Computed values

Crystal	Symmetry	System	measured	Method	Remark	Result
tetragonal CsTlClI	P4mm	V_Cs⁰, 32-atom simulation cell	-	GGA-PBEsol	-	average outward displacement of the defect's nearest neighbors 0.120 Å; largest host-atom relaxation distance 0.242 Å
ZnGeCS	I212121	I substituting for S, 1 in 8	-	GGA-PBEsol	-	substitution energy E_sub 2.16 eV
rhombohedral AuAg (101̄0) surface	R3̄m	film thickness 6.8 Å	-	GGA-PBE	-	mean nearest-neighbour (NN) spacing 2.812 Å; film thickness t from the outermost nuclear positions 5.169 Å; closest atom–atom distance 2.753 Å
nickel	-	Ag_Ni, substitution level 1/27	-	GGA-PBE	-	substitution energy E_sub 1.16 eV
PdPtTeSeS₂	-	2D slab	-	MACE-MPA-0 (machine-learned potential)	-	alloy formation energy referenced to the corresponding PdPtSe₂S₂ and PdPtTe₂S₂ sheets -5.403 meV per atom
orthorhombic indium gallium zinc oxide	Imma	-	InGaZnO4 (R-3m): band gap 3.27 eV (powder, optical gap)	PBE0@PBE	-	computed largest Eg near the Fermi energy 4.047 eV; computed electronic gap between occupied and empty levels 4.047 eV
GeSi3	C2	Sb substituting for Ge, 12.5% Sb	-	GGA-PBE	-	unit-cell parameter a 9.547 Å; unit-cell edge length b 6.772 Å; c lattice constant 6.768 Å; mean dopant-site bond length (CN = 4) 2.640 Å; per-atom volume change ΔV/V0 1.356 %
cubic calcium difluoride	Fm3̄m	La_Ca, substitution level 1/8	-	DFT-LDA	-	unit-cell parameter a 5.400 Å; mean dopant-site bond length (CN = 8) 2.425 Å; per-atom volume change ΔV/V0 3.900 %
orthorhombic germanium(II) sulfide	Pnma	2D slab, 1 monolayer	GeS (Pnma): band gap 1.6 eV (nanostructure, 60 layers, absorption edge)	DFT-LDA	-	computed E_gap 1.53 eV
rhombohedral Al₂NP	R3m	-	-	HSE	-	computed largest Eg near the Fermi energy 0.211 eV; computed electronic gap between occupied and empty levels 0.211 eV
orthorhombic magnesium silicon nitride	-	-	-	r²SCAN	doubtful: it includes the strain energy of another functional's geometry	enthalpy of formation -1.42 eV per atom
trigonal SnGe₂SeTe₂ (112̄0) surface	P3m1	film thickness 4.2 Å	-	r²SCAN	-	mean nearest-neighbour (NN) spacing 2.703 Å; film thickness t from the outermost nuclear positions 1.985 Å; closest atom–atom distance 2.603 Å
rhombohedral InAlPAs	R3m	Se_As, substitution level 1/7	-	LAK	-	computed largest Eg near the Fermi energy 2.027 eV; computed electronic gap between occupied and empty levels 0.000 eV
GeS2	P42/nmc	-	GeS2 (I-42d): volume 22.88 Å³/atom (diffraction)	DFT-LDA	-	volume 20.5 Å^3/atom
tetragonal Cu₂ZnPbS₄	I4̄	-	-	PET-OMAD-S (machine-learned potential)	-	volume 20.1 Å^3/atom
Sn₃S₂Se₄	-	Ga_Sn (next to 3 S and 3 Se) in a sheet, substitution level 1/9	-	GGA-PBE	-	vacuum work function 6.08 eV